Simulation summary

GaAlNSb (P3m1, trigonal) | r2SCAN | mass density: 5.064 g/cc | average nearest-neighbour interatomic distance: 2.117 angstrom | unit cell dimension a: 3.695 angstrom | lattice constant c: 6.446 angstrom | ⟨d⟩ from the Sb site to its 4 NNs: 2.599 angstrom
SbGaN$_2$ (R3m, rhombohedral) | PBE | mass density: 5.320 g/cc | average nearest-neighbour interatomic distance: 2.030 angstrom | unit cell dimension a: 3.257 angstrom | lattice constant c: 22.37 angstrom | ⟨d⟩ from the Sb site to its 4 NNs: 2.439 angstrom
CsCl-type CuSc | PBEsol | mass density: 5.485 g/cc | average nearest-neighbour interatomic distance: 2.774 angstrom | unit cell dimension a: 3.203 angstrom | ⟨d⟩ from the Sc site to its 8 NNs: 2.774 angstrom [measured: a = 3.257 Å (experimental lattice constant quoted from earlier work)]
NbSiC$_2$ (P3m1, trigonal) | PBEsol | mass density: 4.957 g/cc | average nearest-neighbour interatomic distance: 1.960 angstrom | unit cell dimension a: 3.208 angstrom | lattice constant c: 10.90 angstrom | ⟨d⟩ from the Nb site to its 4 NNs: 2.064 angstrom
W$_3$Mn$_3$Pt$_2$ (P$\bar{6}$m2, hexagonal) | PBEsol | mass density: 16.73 g/cc | average nearest-neighbour interatomic distance: 2.587 angstrom | unit cell dimension a: 5.471 angstrom | lattice constant c: 4.237 angstrom | ⟨d⟩ from the W site to its 12 NNs: 2.677 angstrom
ScGa5N6 (Cm) | PBE | mass density: 5.398 g/cc | average nearest-neighbour interatomic distance: 1.975 angstrom | unit cell dimension a: 11.99 angstrom | b: 3.269 angstrom | lattice constant c: 7.752 angstrom | lattice angle β of the conventional cell: 104.8 °
TiAlC$_2$ (P4/mmm, tetragonal) | PBEsol | mass density: 4.178 g/cc | average nearest-neighbour interatomic distance: 2.137 angstrom | unit cell dimension a: 3.023 angstrom | lattice constant c: 4.301 angstrom | ⟨d⟩ from the Al site to its 6 NNs: 2.142 angstrom
Sc$_2$CdS$_4$ (Fd$\bar{3}$m, cubic) | LDA | mass density: 3.707 g/cc | average nearest-neighbour interatomic distance: 2.494 angstrom | unit cell dimension a: 10.58 angstrom | ⟨d⟩ from the Sc site to its 6 NNs: 2.544 angstrom [measured: a = 10.726 Å (experimental value from ICSD)]
scandia (R3m, rhombohedral) | r2SCAN | mass density: 3.740 g/cc | average nearest-neighbour interatomic distance: 2.051 angstrom | unit cell dimension a: 3.397 angstrom | lattice constant c: 18.38 angstrom | shortest interatomic distance involving Sc: 1.970 angstrom [measured: Sc2O3 (cubic, Ia-3): density 3860 kg/m³]
HfTiRu2O8 (P2/m) | PBEsol | mass density: 7.043 g/cc | average nearest-neighbour interatomic distance: 1.975 angstrom | unit cell dimension a: 4.608 angstrom | b: 3.090 angstrom | lattice constant c: 9.214 angstrom | lattice angle β of the conventional cell: 90.08 °
ordered Sn$_{0.25}$Ge$_{1.75}$C (Cm, monoclinic) | PBEsol | mass density: 5.855 g/cc | average nearest-neighbour interatomic distance: 1.952 angstrom | unit cell dimension a: 13.39 angstrom | b: 3.467 angstrom | lattice constant c: 8.581 angstrom | lattice angle β of the conventional cell: 106.0 °
LiAuTaCl6 (R3) | rev-vdW-DF2 | mass density: 4.785 g/cc | average nearest-neighbour interatomic distance: 2.428 angstrom | unit cell dimension a: 6.421 angstrom | lattice constant c: 17.42 angstrom | ⟨d⟩ from the Ta site to its 6 NNs: 2.408 angstrom
ordered In$_{0.5}$Ga$_{0.5}$As (Cm, monoclinic) | PBEsol | mass density: 5.481 g/cc | average nearest-neighbour interatomic distance: 2.496 angstrom | unit cell dimension a: 7.173 angstrom | b: 12.43 angstrom | lattice constant c: 6.815 angstrom | lattice angle β of the conventional cell: 90.00 °
Co2ZrV2 (I4/mmm) | PBEsol | mass density: 7.244 g/cc | average nearest-neighbour interatomic distance: 2.401 angstrom | unit cell dimension a: 3.806 angstrom | lattice constant c: 9.841 angstrom | ⟨d⟩ from the V site to its 5 NNs: 2.304 angstrom
BaSrNbO$_4$ (I4mm, tetragonal) | PBE | mass density: 5.758 g/cc | average nearest-neighbour interatomic distance: 2.207 angstrom | unit cell dimension a: 4.095 angstrom | lattice constant c: 13.13 angstrom | ⟨d⟩ from the Nb site to its 6 NNs: 2.056 angstrom
CsCl-type ScAg | PBEsol | mass density: 6.555 g/cc | average nearest-neighbour interatomic distance: 2.930 angstrom | unit cell dimension a: 3.383 angstrom | ⟨d⟩ from the Sc site to its 8 NNs: 2.930 angstrom [measured: a = 3.412 Å (diffraction)]